First-principles data

[r²SCAN] RbSnBr3 (space group Pm-3m), +1% biaxial strain in the (111) plane: me* = 0.12 mₑ
[r2SCAN+rVV10] VWS4 (space group P-6m2): total magnetic moment per atom = 0.2 Bohr magnetons per atom
[GLLB-SC] Cd3SSe2 (space group R3): me* = 0.12 mₑ
[RPBE] SrO (space group P6_3/mmc), started as P63/mmc: volume per atom = 18 Å³ per atom; vs lab value: SrO (Fm-3m): volume 17.01 Å³/atom (diffraction)
[GGA-PBE] La2MnVO6 (space group R-3): E_form = -2.8 eV atom⁻¹
[rev-vdW-DF2] Cr2SbBr2I (space group Pmm2) (remark: doubtful: the k-mesh, or the interpolation on it, may be too coarse): total magnetic moment per atom = 1.1 Bohr magnetons per atom
[PBE+D3(BJ)] TiS2 (space group P-3m1), on the lattice of SnS2: K0 = 9 GPa; vs lab value: TiS2 (P-3m1): bulk modulus 45.9 GPa (by x-ray diffraction under pressure)
[GGA-PBE] Ta2SnTiO8 (space group I-42m) (remark: doubtful): me* = 1.09 mₑ
[vdW-DF-cx] TiReSe4 (space group P-6m2), on the lattice of WReSe4: DOS near EF (about ±0.2 eV) = 0.822 states/eV per atom, highest spin moment of any atom = 0.000 Bohr magnetons
[GGA-PBEsol] pyrochlore Y2Zr2O7, -2.4% biaxial strain in the (001) plane (remark: doubtful): mh* (harmonic average over directions) = 0.808 mₑ
[PBE+D3(BJ)] ordered W0.5Mo0.5S2 (space group P-6m2), -1% biaxial strain in the (0001) plane: strain perpendicular to the (0001) plane = 0.348 %
[GGA-PBEsol] LaAs (space group P63/mmc), started as wurtzite: ΔE relative to the B1 phase = 279.1 meV atom⁻¹, arithmetic mean of the Voigt and Reuss shear moduli = 11.97 GPa, E_VRH = 33.60 GPa